{"formula": "GeSi2N4", "sg": "Cc, #9", "case": "carbon atom occupying a nitrogen lattice site (site 4 of 4), 1-in-16 replacement", "xc": "hybrid DFT (HSE06)", "remark": "doubtful", "theoretical widest gap in the density of states around E_F [eV]": 2.390}
{"formula": "(110)-oriented aluminum antimonide surface", "sg": "F-43m, #216", "case": "15.2-Å-thick slab", "observed": "ionisation energy = 5.15 eV (single crystal, (110) face, photoelectric threshold)", "xc": "DFT (r2SCAN)", "E_vac − E_VBM [eV]": 5.06}
{"formula": "ScInN2", "sg": "C2/m, #12", "xc": "DFT (LDA)", "theoretical band gap [eV]": 1.39}
{"formula": "(001)-oriented Co3Cu2 surface", "sg": "Immm, #71", "case": "6.3-Å-thick slab", "xc": "vdW-DF-cx", "remark": "doubtful: it includes the strain energy of another functional's geometry", "γ_surf [J m-2]": 2.56}
{"formula": "(001)-oriented epsilon-Ag3Sn surface", "sg": "Pmmn, #59", "case": "15.8-Å-thick slab", "xc": "DFT (PBE)", "mean nearest-neighbour distance [Å]": 2.953, "film thickness measured between the outermost atomic centers [Å]": 13.92, "minimum atomic pair distance r_min [Å]": 2.890}
{"formula": "β-gallium(III) oxide", "sg": "C2/m, #12", "observed": "shear modulus = 79.9 GPa (single crystal, resonant ultrasound spectroscopy), Young's modulus = 261 GPa (β, single crystal, nanomechanical resonators)", "xc": "DFT (PBE)", "Voigt–Reuss–Hill shear modulus [GPa]": 69.10, "modulus of elasticity (Hill average) [GPa]": 180.7}
{"formula": "magnesium plumbide", "sg": "P-3m1, #164", "xc": "DFT (PBEsol)", "density of states N(E) averaged over approximately E_F ± 0.2 eV [states/eV per atom]": 0.324, "average v_F [10⁵ m/s]": 10.40}
{"formula": "ferroelectric LiNbO3", "sg": "R3c", "observed": "formation enthalpy = -1338 kJ/mol", "xc": "DFT (LDA)", "remark": "doubtful: it includes the strain energy of another functional's geometry", "formation energy [eV/atom]": -2.93}
{"formula": "ScTaGa2Si2", "sg": "C2", "xc": "DFT (PBE)", "density of states N(E) averaged over approximately E_F ± 0.4 eV [states/eV per atom]": 0.631}
{"formula": "(001)-oriented nickel monoaluminide surface", "sg": "Pmmn, #59", "case": "10.2-Å-thick slab", "xc": "PET-OMat-S (machine-learned potential)", "γ_surf [J m-2]": 1.20}
{"formula": "(110)-oriented Ba3Sr surface", "sg": "Fm-3m, #225", "case": "10.3-Å-thick slab", "xc": "rSCAN", "density of states N(E) averaged over approximately E_F ± 0.2 eV [states/eV per atom]": 1.275}
{"formula": "alpha-silicon nitride", "case": "oxygen atom occupying a nitrogen lattice site (site 4 of 4), 1-in-16 replacement", "xc": "DFT (PBEsol)", "substitution energy E_sub [eV]": 1.19}
{"formula": "(100)-oriented TiMoSi2 surface", "sg": "Pmn21, #31", "case": "7.9-Å-thick slab", "xc": "SevenNet-l3i5 (machine-learned potential)", "γ_surf [J m-2]": 1.58}
{"formula": "In2SeS", "sg": "C2/m, #12", "case": "2D sheet, 2 monolayers", "xc": "PBE+D3(BJ)", "E_vac − E_VBM [eV]": 5.61}
{"formula": "(11-20)-oriented YAlN2 surface", "sg": "P3m1, #156", "case": "5.2-Å-thick slab", "xc": "DFT (PBEsol)", "mean nearest-neighbour distance [Å]": 1.972, "film thickness measured between the outermost atomic centers [Å]": 3.898, "minimum atomic pair distance r_min [Å]": 1.806}
{"formula": "Ga5AlP3As3", "sg": "Pm, #6", "case": "neutral phosphorus vacancy (site 1 of 3), cell size N_atoms = 24", "xc": "PBE+D3(BJ)", "remark": "doubtful: the moment doesn't fit the electron count, so bands are partly filled on this k-mesh", "theoretical energy gap between occupied and unoccupied states [eV]": 0.000}
{"formula": "Hf4TiN5", "sg": "R-3m, #166", "case": "neutral hafnium vacancy (site 2 of 2), cell size N_atoms = 30", "xc": "revPBE", "density of states N(E) averaged over approximately E_F ± 0.4 eV [states/eV per atom]": 0.250}
{"formula": "TaNbSe8", "sg": "P422", "case": "(110) surface, 16.7 Å film", "xc": "r2SCAN+D3(BJ)-ATM", "density of states at the Fermi energy [states/eV per atom]": 0.295}
{"formula": "In4AlGaP4As2", "sg": "C222, #21", "xc": "DFT (PBEsol)", "ρ [g/cm^3]": 4.702, "mean nearest-neighbour distance [Å]": 2.483, "lattice parameter a [Å]": 5.794, "b [Å]": 17.46, "lattice constant c [Å]": 5.794, "mean interatomic distance between gallium and its 4 nearest neighbouring atoms [Å]": 2.405}
{"formula": "PtO2", "sg": "P63mc", "case": "sheet, 1 layer", "xc": "DFT (LDA)", "remark": "doubtful: it includes the strain energy of another functional's geometry", "formation energy [eV/atom]": -0.71}
{"formula": "TaWSi4", "sg": "Cmmm, #65", "case": "neutral tantalum-on-tungsten antisite, cell size N_atoms = 36", "xc": "DFT (r2SCAN)", "density of states N(E) averaged over approximately E_F ± 0.4 eV [states/eV per atom]": 0.227}
{"formula": "Mo3SeS5", "case": "2D sheet", "xc": "hybrid DFT (HSE06)", "theoretical band gap [eV]": 2.28}
{"formula": "SnHfO3", "sg": "R-3", "case": "sheet, 2 layers", "xc": "DFT (LDA)", "theoretical minimum direct band gap [eV]": 3.346}
{"formula": "(101)-oriented dicobalt boride surface", "sg": "I4/mcm, #140", "case": "6.5-Å-thick slab", "xc": "DFT (PBE)", "density of states N(E) averaged over approximately E_F ± 0.2 eV [states/eV per atom]": 1.219, "spin polarisation near the Fermi level [%]": -59.60, "largest local magnetic moment (spin contribution) [μB]": 1.303}
{"formula": "GaAl4As5", "sg": "Imm2, #44", "xc": "rSCAN", "theoretical band gap [eV]": 1.78}
{"formula": "(0001)-oriented scandia surface", "sg": "R-3c, #167", "case": "4.8-Å-thick slab", "xc": "PET-OMat-S+D3(BJ) (machine-learned potential)", "γ_surf [J m-2]": 1.75}
{"formula": "Na2TaNbO6", "sg": "R3", "xc": "MACE-MPA-0+D3(BJ) (machine-learned potential)", "bulk modulus [GPa]": 126}
{"formula": "SnSiGe2", "sg": "P-4m2, #115", "case": "neutral silicon vacancy, cell size N_atoms = 32", "xc": "r2SCAN+rVV10", "theoretical energy gap between occupied and unoccupied states [eV]": 0.000}
{"formula": "MgHgSeTe", "sg": "P3m1", "case": "neutral Se vacancy, 36-atom cell, from the pure elements", "xc": "SevenNet-0 (machine-learned potential)", "energy of formation [eV]": 1.73}
{"formula": "MnCoFeNi5", "sg": "P4/mmm", "xc": "DFT (r2SCAN)", "density of states N(E) averaged over approximately E_F ± 0.4 eV [states/eV per atom]": 0.874, "spin polarisation near the Fermi level [%]": -63.70, "largest local magnetic moment (spin contribution) [μB]": 3.476}
{"formula": "gallium arsenide", "case": "(110) thin film, thickness ≈ 8 Å", "xc": "DFT (PBEsol)", "lattice parameter a [Å]": 4.023, "b [Å]": 5.690, "mean nearest-neighbour distance [Å]": 2.438, "thickness between the outermost atoms [Å]": 6.489}
{"formula": "TiW3", "sg": "Fm-3m", "xc": "MACE-MPA-0 (machine-learned potential)", "volume [Å³ per atom]": 16.1}